CS14 (R-3m): calculated and measured properties

Lattice constant a. Calculations give 11.05 Å with HSE06+D3 and 10.73 Å with r2SCAN+D3(BJ). Measurements give 10.668 Å (diffraction).

Volume. Calculations give 24.77 Å³/atom with HSE06+D3(BJ), 25.67 Å³/atom with PET-MAD-S 1.6+D3(BJ) (machine-learned potential), 25.26 Å³/atom with SevenNet-0+D3(BJ) (machine-learned potential), 30.75 Å³/atom with BEEF-vdW, 27.9 Å³/atom with HSE06+D3, 25.36 Å³/atom with r2SCAN+rVV10, 25.66 Å³/atom with r2SCAN+D4, 25.4 Å³/atom with rVV10, 22.42 Å³/atom with DFT-LDA, 25.04 Å³/atom with PET-OMat-S+D3(BJ) (machine-learned potential), 24.27 Å³/atom with SevenNet-l3i5+D3(BJ) (machine-learned potential), 25.82 Å³/atom with r2SCAN+D3(BJ)-ATM, 25.91 Å³/atom with MACE-MPA-0+D3(BJ) (machine-learned potential) and 22.26 Å³/atom with PBEsol+D3(BJ). Measurements give 25.30 Å³/atom (diffraction).

Lattice constant c. Calculations give 11.54 Å with r2SCAN+D3(BJ) and 11.88 Å with HSE06+D3. Experiment gives 11.551 Å (rhombohedral, single crystal, X-ray diffraction).